Crystal, Space group, Functional, Theoretical band gap [eV], experiment
Ag4CdHgSn2S4Se4, P1, HSE06 hybrid DFT, 0.89, -
α-gallia, R-3c, HSE06@PBE, 4.42, "band gap = 5.1 eV (α, corundum)"
tungsten molybdenum chromium carbide W2MoCrC4, P-62m, HSE06 hybrid DFT, 0.00, -
Hf2SSe3, Pmn21, HSE06+D3, 1.28, "Hf2SSe3 (alloy, P-3m1): band gap = 1.35 eV (300 K, optical absorption edge)"